At the DFT-PBE level, Si₂GeSn (Pmm2, orthorhombic) ((001) in-plane biaxial strain of +2%) (remark: without LO-TO splitting) shows a highest zone-center phonon of 411 cm-1.
According to DFT-PBEsol, Zr2TaNbN4 (P2/m) (at 8 GPa) has a calculated band gap of 0.0 eV.
At the DFT-PBE level, alpha-LiAlO₂ (+2.4% [11̄00] uniaxial strain) shows a lattice constant a of 2.877 Å, a lattice constant c of 14.34 Å, a density of 3.245 g/cm³, a mean distance to the nearest neighbour of 1.976 Å, a shortest distance from Al to its first shell of neighbours of 1.928 Å and a longest distance from Al to its first shell of neighbours of 1.969 Å. Experiment gives unstrained LiAlO2 (R-3m) a = 2.8, c = 14.216 Å (powder, X-ray diffraction). Experiment gives unstrained LiAlO2 (α, R-3m) a density of 3.401 g/cm³.
According to DFT-r2SCAN, MnPdAgIn (F4̄3m, cubic) has a magnetic moment of 1.1 μB/atom.
At the PBE+D3(BJ) level, ZrSnS₄ (P3̄m1, trigonal) shows a lattice constant a of 3.650 Å, a lattice constant c of 11.50 Å, a density of 4.231 g/cm³ and a mean distance to the nearest neighbour of 2.569 Å.
At the DFT-PBE level, LaLuAl₂O₆ (R32, rhombohedral) shows a formation energy of -3.2 eV/atom.
According to DFT-PBE, Sr₂HfSnO₆ (P4/mmm, tetragonal) (at 16 GPa) has a lattice constant a of 4.022 Å, a lattice constant c of 7.989 Å, a density of 7.303 g/cm³, a mean distance to the nearest neighbour of 2.162 Å, a shortest distance from Sn to its first shell of neighbours of 1.977 Å and a longest distance from Sn to its first shell of neighbours of 2.011 Å.
At the DFT-PBEsol level, Pt₂Ni₂GeSi₃ (Pm, monoclinic) (+2% [100] uniaxial strain) shows a volume of 14 Å³/atom.
According to SCAN, NaBiTiSnO6 (R3) (-3% uniaxial strain along [11-20]) has a hole mass (harmonic mean over directions) of 1.672 m_e.
According to DFT-PBEsol, hcp Y (P63/mmc) (+1.5% uniaxial strain along [11-20]) has a volume of 32 Å³/atom. In the lab, unstrained Y (P63/mmc) shows a volume of 33.18 Å³/atom (diffraction).
According to PBE+D3(BJ), Hf₄S₅Se₃ (Cm, monoclinic) (at 4 GPa) has a lattice constant a of 23.53 Å, a lattice constant b of 3.588 Å, a lattice constant c of 6.205 Å, a density of 7.284 g/cm³, a mean distance to the nearest neighbour of 2.547 Å and a mean distance from the Hf site to its 6 nearest neighbours of 2.565 Å.
According to DFT (LDA), TiTa (Cmmm, orthorhombic) has a lowest optical phonon at the zone centre (negative if imaginary) of 32.22 cm⁻¹.